Relaxed structures from a DFT study of GaN (P63mc) with Hf on 1.39% of the Ga sites (6.1×10²⁰ cm⁻³); periodic array of neutral dopants, at the undoped r2SCAN lattice

They can include metastable forms, forms that only their symmetry keeps from distorting, and reference structures, such as a clean host or a free molecule. Many lattices were held, and may come from another functional.

A doped cell (71 Ga, 1 Hf and 72 N atoms), relaxed in r2SCAN on the undoped crystal's lattice:
144
Lattice="0 11.0292 0 -9.5516 5.5146 0 0 0 15.5533" pbc="T T T"
Ga 0 1.838 0.01
N -4.775 4.595 1.948
N -1.602 4.605 1.944
N -6.355 7.357 1.944
N -3.184 7.353 1.944
N 0 7.353 1.948
N -7.95 10.119 1.944
N -4.776 10.11 1.948
N -1.595 10.097 1.944
N -6.368 12.867 1.944
N -3.197 12.871 1.944
N -7.957 15.612 1.944
N 0 1.838 2.001
Ga 0 3.717 2.544
Ga -7.924 6.413 2.544
Ga -1.627 11.928 2.544
Ga -3.187 3.678 2.583
Ga -4.766 6.43 2.582
Ga -1.594 6.444 2.582
Ga -6.365 9.193 2.583
Ga -3.192 9.184 2.582
Ga 0 9.188 2.583
Ga -4.785 11.945 2.582
Ga -7.958 11.958 2.582
Ga -6.36 14.699 2.582
N -3.178 3.673 4.542
N 0 3.768 4.518
N -7.88 6.388 4.518
N -4.756 6.425 4.538
N -1.594 6.455 4.538
N -6.373 9.188 4.542
N -3.201 9.178 4.538
N 0 9.197 4.542
N -4.795 11.94 4.538
N -1.672 11.902 4.518
N -7.957 11.97 4.538
N -6.351 14.693 4.538
Hf 0 1.838 5.139
Ga -4.773 4.594 5.186
Ga -1.622 4.643 5.19
Ga -6.312 7.356 5.19
Ga -3.184 7.353 5.189
Ga 0 7.356 5.186
Ga -4.779 10.109 5.186
Ga -1.618 10.06 5.19
Ga -7.929 10.157 5.19
Ga -6.368 12.867 5.189
Ga -3.24 12.87 5.19
Ga -7.934 15.575 5.19
N -7.958 4.594 7.138
N -4.775 4.595 7.137
N -1.593 4.598 7.138
N -6.365 7.352 7.138
N -3.184 7.353 7.139
N 0 7.354 7.137
N -7.959 10.113 7.138
N -4.777 10.11 7.137
N -1.594 10.108 7.138
N -6.368 12.867 7.139
N -3.186 12.867 7.138
N 0 1.838 7.175
Ga -6.362 3.673 7.787
Ga -3.186 3.678 7.786
Ga 0 3.709 7.81
Ga -7.931 6.417 7.81
Ga -4.77 6.431 7.787
Ga -1.592 6.441 7.787
Ga -6.365 9.192 7.786
Ga -3.19 9.187 7.787
Ga 0 9.188 7.786
Ga -4.782 11.945 7.787
Ga -1.62 11.932 7.81
Ga -7.959 11.955 7.787
N -6.368 3.677 9.734
N -3.183 3.676 9.734
N 0 3.679 9.744
N -7.958 6.433 9.744
N -4.776 6.434 9.734
N -1.592 6.433 9.734
N -6.369 9.19 9.734
N -3.184 9.191 9.734
N 0 9.193 9.734
N -7.96 11.948 9.734
N -4.775 11.948 9.734
N -1.594 11.947 9.744
Ga -3.188 1.84 10.381
Ga 0 1.838 10.381
Ga -4.776 4.596 10.372
Ga -1.596 4.598 10.381
Ga -6.363 7.355 10.381
Ga -3.184 7.353 10.373
Ga 0 7.353 10.372
Ga -7.956 10.113 10.381
Ga -4.776 10.11 10.372
Ga -1.592 10.106 10.381
Ga -6.368 12.867 10.373
Ga -7.959 15.62 10.381
N -3.183 1.838 12.329
N 0 1.838 12.331
N -7.96 4.597 12.329
N -4.776 4.595 12.321
N -1.591 4.595 12.329
N -6.369 7.352 12.329
N -3.184 7.353 12.321
N 0 7.353 12.321
N -7.961 10.11 12.329
N -4.776 10.11 12.321
N -1.592 10.111 12.329
N -6.368 12.867 12.321
Ga -1.591 0.92 12.969
Ga -6.366 3.676 12.958
Ga -3.186 3.677 12.96
Ga 0 3.675 12.969
Ga -7.961 6.434 12.969
Ga -4.774 6.433 12.958
Ga -1.592 6.436 12.958
Ga -6.366 9.192 12.96
Ga -3.186 9.19 12.958
Ga 0 9.189 12.96
Ga -4.777 11.947 12.958
Ga -7.96 11.95 12.958
N -1.59 0.92 14.927
N -6.366 3.675 14.91
N -3.186 3.678 14.911
N 0 3.675 14.927
N -7.961 6.435 14.927
N -4.774 6.432 14.91
N -1.592 6.436 14.91
N -6.365 9.192 14.911
N -3.186 9.19 14.91
N 0 9.188 14.911
N -4.778 11.947 14.91
N -7.96 11.951 14.91
Ga -4.777 4.596 15.546
Ga -1.599 4.601 15.541
Ga -6.36 7.356 15.541
Ga -3.184 7.353 15.543
Ga 0 7.351 15.546
Ga -7.953 10.115 15.541
Ga -4.774 10.111 15.546
Ga -1.593 10.102 15.541
Ga -6.368 12.867 15.543
Ga -3.192 12.871 15.541
Ga -7.958 15.616 15.541
